SrSnO3 [Imma]
functional: LDA
ΔE_f: -2.63 eV/atom

ordered Ta₀.₇₅Nb₀.₂₅C [P6̄m2]
functional: LAK
remark: doubtful: it includes the strain energy of another functional's geometry
ΔE_f: -0.51 eV/atom

HfSiC₂ [P3m1]
functional: rSCAN
harmonic average of the effective mass of holes over crystal directions: 1.073 mₑ

SnSi3O8 [C2]
functional: rigid-ion Morse (force field)
volume: 14.8 A^3/atom

SnC [P3m1]
functional: MACE-MPA-0 (machine-learned potential)
ΔE_f: 0.73 eV/atom

MnCuSb [I4̄m2], ε_[110] = +2%, uniaxial
functional: PET-OMat-S (machine-learned potential)
strain energy E_s: 1.102 meV atom⁻¹
axial stress under uniaxial loading (tensile positive): 0.903 GPa

NiCo₂RuSi₈ [C2/m]
functional: r²SCAN
ΔE_f: -0.38 eV/atom

K2NiF4-type MnSr₂O₄, ε_[110] = -1%, uniaxial
functional: PET-OMat-S (machine-learned potential)
volume: 13.3 A^3/atom
experimental value: unstrained MnSr2O4 (I4/mmm): volume = 12.80 Å³/atom (diffraction)

Ba₂N [R3̄m]
functional: rev-vdW-DF2
ΔE_f: -0.58 eV/atom

Ti₂BaO₅ [C2]
functional: PBE
volume: 13.3 A^3/atom
experimental value: volume = 12.70 Å³/atom (293 K, diffraction)

AlAgSeS [I2₁2₁2₁], (001) in-plane biaxial strain of -1%
functional: PBEsol
strain energy E_s: 0.918 meV atom⁻¹
half-trace of the in-plane stress tensor (compression negative): -0.615 GPa

CdBrI, sheet, +0.8% biaxial strain in its plane
functional: PBE0@PBE
remark: doubtful
electron affinity χ: 3.19 eV

wurtzite BeS [P63mc]
functional: PBE
harmonic average of the effective mass of holes over crystal directions: 0.587 mₑ

PbZrBr6, sheet, -3% biaxial strain in its plane
functional: LDA
ionization potential: 6.81 eV

NbV₃Li₃O₈ [C2/m], (001) in-plane biaxial strain of -1.5%
functional: PET-OMat-S (machine-learned potential)
strain energy E_s: 3.772 meV atom⁻¹
half-trace of the in-plane stress tensor (compression negative): -3.807 GPa

B2NP [P-6m2]
functional: r2SCAN+rVV10
ΔE_f: 0.07 eV/atom

Hf3Zr2N5 [R-3m]
functional: SCAN
volume: 11.6 A^3/atom

ZnO [P42/mnm]
functional: PBE+D3(BJ)
calculated band-gap energy: 0.77 eV
experimental value: ZnO (P63mc): band gap = 3.4 eV

NiCo₂Fe₃ [P4/mmm]
functional: AM05
volume: 10.9 A^3/atom

delta-NbN
functional: SCAN
⟨v_F⟩: 9.147 10⁵ m/s

CsCl-type TiFe
functional: PBEsol
calculated density: 6.971 g/cm^3
mean nearest-neighbor separation: 2.522 Å
a-axis lattice constant: 2.912 Å
average distance from the Fe site to its 8 nearest neighbors: 2.522 Å
experimental value: density = 6.5 g/cm³ (CsCl type), a = 2.976 Å

hexagonal FeTe, ε_[0001] = +1%, uniaxial
functional: PBE+rVV10L
DOS near E_F (about ±0.2 eV): 0.841 states/eV per atom
⟨v_F⟩: 3.449 10⁵ m/s
electron spin polarization in an energy window around E_F: -9.40 %
maximum local spin moment: 1.549 μ_B
experimental value: unstrained FeTe (P4/nmm): ordered moment = 2 μB (for Fe, approximate, slightly off-stoichiometric)

cubic TiBaO₃ [Pm3̄m], ε_[110] = -1.6%, uniaxial
functional: SevenNet-l3i5 (machine-learned potential)
strain energy E_s: 2.728 meV atom⁻¹
axial stress under uniaxial loading (tensile positive): -4.188 GPa

Mg4CdHgO6 [P2/m]
functional: LDA
average distance from the Hg site to its 6 nearest neighbors: 2.374 Å